With DFT (PBE), we obtain for MnNiP in P-62m a net magnetic moment μ of 0.78 μB/atom. Calculations on antiperovskite MgCCo3 in No. 221 (moments aligned ferromagnetically) with DFT-LDA yield a net magnetic moment μ of 0.19 μB/atom. With DFT (PBE), we obtain for Sr2RuNbO6 in No. 87 (ε_biax = -0.5% in the (001) plane) a net magnetic moment μ of 0.10 μB/atom. Calculations on V3Cr2Ga6 in Pmmn with DFT (PBE) yield a net magnetic moment μ of 0.05 μB/atom. Calculations on Ni3Fe in No. 225 with AM05 yield a net magnetic moment μ of 1.09 μB/atom. Experimentally, Ni3Fe (Pm-3m) has a saturation moment per atom of 1.183 μB (magnetic induction). With DFT (PBEsol), we obtain for TiTa3Co8 in No. 115 (ε_biax = -3% in the (001) plane) a net magnetic moment μ of 0.17 μB/atom. Calculations on MnCoSn2 in No. 191 with DFT (PBEsol) yield a net magnetic moment μ of 0.51 μB/atom. Calculations on Fe2Co3Ni in P3m1 with DFT (PBE) yield a net magnetic moment μ of 1.78 μB/atom. With DFT (PBEsol), we obtain for CaRu2HfO6 in No. 155 a net magnetic moment μ of 0.14 μB/atom. Calculations on B2 cobalt monosilicide (at 1.5 GPa) with DFT (r2SCAN) yield a net magnetic moment μ of 0.45 μB/atom. With DFT (PBE), we obtain for CaRuO2S in No. 123 (remark: doubtful) a net magnetic moment μ of 0.13 μB/atom. With DFT (PBEsol), we obtain for Ti2MnOs in Fm-3m (at 3 GPa) a net magnetic moment μ of 0.11 μB/atom. With revPBE, we obtain for V3Mn3Pb2 in No. 6 (remark: doubtful) a net magnetic moment μ of 0.57 μB/atom. Calculations on CaMnBi2 in No. 129 (ε_biax = +2.4% in the (100) plane) with DFT-LDA yield a net magnetic moment μ of 0.00 μB/atom. With revPBE, we obtain for Mn3Zn2Al in No. 123 a net magnetic moment μ of 1.40 μB/atom. Calculations on Na4Li2Co3O6 in C2/c with DFT (r2SCAN) yield a net magnetic moment μ of 0.00 μB/atom.